Calculated properties

Crystal & Space group & Case & Theory & Remark & Result & measured \\
\hline
La2CoSiGe & Cm & -2.4% uniaxial strain along [100], other dimensions held & DFT-PBEsol & - & DOS within ~0.2 eV of E$_F$ 0.801 states/eV per atom; elastic strain energy 4.831 meV per atom; uniaxial stress (+ tensile, − compressive) -3.019 GPa & - \\
orthorhombic V$_4$CuNi$_3$ & Fmm2 & - & DFT (LDA) & - & DOS within ~0.2 eV of E$_F$ 1.135 states/eV per atom & - \\
HfZr4N5 & I4/mmm & -2.4% biaxial strain in the (001) plane & DFT (r2SCAN) & - & average volume per atom 11.5 Å3/atom & - \\
trigonal SrCuO$_6$I & P-31c & (0001)-plane biaxial strain: -3% & DFT (r2SCAN) & doubtful & elastic strain energy 19.35 meV per atom & - \\
orthorhombic ordered InAs$_{0.5}$P$_{0.5}$ & Pmc2$_1$ & - & GFN1-xTB (tight binding) & - & relative energy E$_{rel}$ (reference: Cm ordering) -2.401 meV per atom & - \\
triclinic ordered InSn$_{0.5}$Ge$_{0.5}$Te$_2$ & P1 & - & DFT (r2SCAN) & doubtful: it includes the strain energy of another functional's geometry & relative energy E$_{rel}$ (reference: P2/m ordering) -0.986 meV per atom & - \\
trigonal ordered Hf$_{0.5}$Zr$_{0.5}$NbN$_2$ & P3m1 & - & rev-vdW-DF2 & - & E$_f$ -1.14 eV atom⁻¹ & - \\
orthorhombic cesium lead bromide & Cmcm & +2% axial strain along [100] at fixed cross-section & WC & - & computed E$_g$ 2.67 eV & - \\
hexagonal AgCuIn & P-6m2 & - & DFT (r2SCAN) & - & a 4.609 Å; unit-cell parameter c 11.15 Å; calculated density 9.267 g/cc; average nearest-neighbor distance ⟨d$_{NN}$⟩ 2.669 Å; minimum first-shell distance around In 2.661 Å; longest In–X distance (X = first-shell neighbor) 3.066 Å & - \\
anatase titanium dioxide & I4$_1$/amd & (001)-plane biaxial strain: -2% & DFT-PBEsol & - & softest optical mode frequency at q = 0 (negative if unstable) 144.0 cm^-1; mean electronic dielectric constant ε$_∞$ 6.622; zero-frequency electronic refractive index (directional average) 2.573; signed birefringence (n$_ε$ − n$_ω$) -0.128 & unstrained TiO2 (anatase, I41/amd): electronic permittivity 6.25 (at 600 nm), refractive index 2.554 (at 589 nm), size of the birefringence 0.0732 (at 589 nm, 298 K) \\
orthorhombic Co$_2$PtNi$_4$ & Imm2 & - & BEEF-vdW & - & net magnetization 0.91 μB per atom & - \\
rhombohedral CH$_6$BF$_4$N$_3$ & R3m & - & PBEsol+D3(BJ) & - & electron band mass 2.29 m_0 & - \\
orthorhombic Mn$_4$Pt$_2$CuAg & C222 & - & DFT (r2SCAN) & - & net magnetization 0.01 μB per atom & - \\
CuHg2InS4 & Cm & - & HSE03 & - & computed E$_g$ 0.49 eV & - \\
tetragonal IrRhGa$_4$ & P4/mmm & - & MS-B86bl & - & DOS within ~0.2 eV of E$_F$ 0.461 states/eV per atom & - \\
tetragonal Ag$_2$Cu$_5$ & I4/mmm & relaxed from Immm & BEEF-vdW & - & DOS within ~0.2 eV of E$_F$ 0.294 states/eV per atom & - \\
YSc2InC & P4/mmm & - & r2SCAN-L & - & average volume per atom 20.4 Å3/atom & - \\
monoclinic Fe$_2$Pt$_3$Ni$_2$ & C2/m & - & hybrid DFT (HSE06) & - & net magnetization 1.45 μB per atom & - \\
orthorhombic Cu$_2$BiSbS$_2$H$_4$ & Amm2 & - & DFT (r2SCAN) & - & E$_f$ 0.27 eV atom⁻¹ & - \\
monoclinic PdCu$_2$Sn$_4$ & C2/m & - & DFT (r2SCAN) & - & calculated density 8.408 g/cc; average nearest-neighbor distance ⟨d$_{NN}$⟩ 2.679 Å; a 12.68 Å; b-axis lattice constant 4.228 Å; unit-cell parameter c 5.421 Å; β (conventional cell) 105.7 degrees & - \\
Mn5Co6Ge & Immm & +2% uniaxial strain along [001], other dimensions held & DFT-PBEsol & - & DOS within ~0.4 eV of E$_F$ 0.672 states/eV per atom; spin polarisation near the Fermi level 77.63 %; largest single-site spin moment (m$_{max}$) 2.820 Bohr magnetons; elastic strain energy 5.391 meV per atom; uniaxial stress (+ tensile, − compressive) 7.529 GPa & - \\
Pb4Fe3O8Cl & P4/mmm & at 6 GPa & DFT (r2SCAN) & - & a 3.871 Å; unit-cell parameter c 14.98 Å; calculated density 8.582 g/cc; average nearest-neighbor distance ⟨d$_{NN}$⟩ 2.153 Å; minimum first-shell distance around Pb 2.379 Å; longest Pb–X distance (X = first-shell neighbor) 2.748 Å & Pb4Fe3O8Cl (hematophanite, P4/mmm) at ambient pressure: a = 3.91, c = 15.287 Å (X-ray diffraction), density 7.7 g/cm³ \\
NiAl & R-3m & - & DFT-PBEsol & - & E$_f$ -0.42 eV atom⁻¹ & NiAl (cubic, Pm-3m): formation enthalpy -118.4 kJ/mol (298 K) \\
rhombohedral Ge$_5$Si$_8$C & R3m & (0001)-plane biaxial strain: -3% & r2SCAN+rVV10 & - & DOS within ~0.4 eV of E$_F$ 0.083 states/eV per atom & - \\
tetragonal TiRh$_4$Zn$_2$Ge & P4/mmm & P4/mmm-ordered, unlike-pair fraction 100% & DFT (r2SCAN) & - & average volume per atom 13.6 Å3/atom & - \\
tetragonal SrCuMnGe$_2$ & I-4m2 & uniaxial strain ε = +3% along [001] & PBEsol+SOC & - & DOS within ~0.2 eV of E$_F$ 0.558 states/eV per atom; largest single-site spin moment (m$_{max}$) 3.146 Bohr magnetons; largest orbital moment magnitude on any atom 0.013 Bohr magnetons & - \\
RbTiBr3 & P63/mmc & -0.8% biaxial strain in the (11-20) plane & DFT (r2SCAN) & doubtful: the k-mesh, or the interpolation on it, may be too coarse & net magnetization 0.28 μB per atom & - \\
tetragonal Mg$_5$Pd$_4$Fe & P4/mmm & - & MACE-MPA-0 (machine-learned potential) & doubtful: it relaxed to a cell whose proportions differ from the given one's by over 8% & stiffness matrix element C44 58.73 GPa; Poisson's ratio from the Hill-averaged bulk and shear moduli 0.335; v$_L$ (polycrystal) 4.399 km s⁻¹; shear sound speed (polycrystalline) 2.193 km s⁻¹; Debye temperature from elastic wave velocities 291.4 K & - \\
tetragonal PtPd$_3$Ni$_4$ & I4/mmm & (001)-plane biaxial strain: +3% & PBEsol+DMFT & - & largest lasting magnetic moment of any d shell in the paramagnetic regime 0.529 Bohr magnetons; highest instantaneous on-site magnetic moment of the d electrons 1.064 Bohr magnetons; quasiparticle mass enhancement 2.162 & - \\
hexagonal Sc$_4$InSnC$_2$ & P-6m2 & - & DFT (r2SCAN) & - & stiffness matrix element C33 198.2 GPa; stiffness matrix element C44 56.73 GPa; Poisson's ratio from the Hill-averaged bulk and shear moduli 0.227; v$_L$ (polycrystal) 6.046 km s⁻¹; shear sound speed (polycrystalline) 3.596 km s⁻¹; Debye temperature from elastic wave velocities 449.1 K & - \\
trigonal actinium oxide & P-3m1 & - & DFT-PBEsol & - & average volume per atom 17.8 Å3/atom & volume 18.16 Å³/atom (diffraction) \\
tetragonal K$_2$CdSiTe$_4$ & I-42m & I-42m-ordered, unlike-pair fraction 33% & hybrid DFT (HSE06) & - & calculated density 4.505 g/cc; average nearest-neighbor distance ⟨d$_{NN}$⟩ 2.863 Å; a 8.697 Å; unit-cell parameter c 21.32 Å & - \\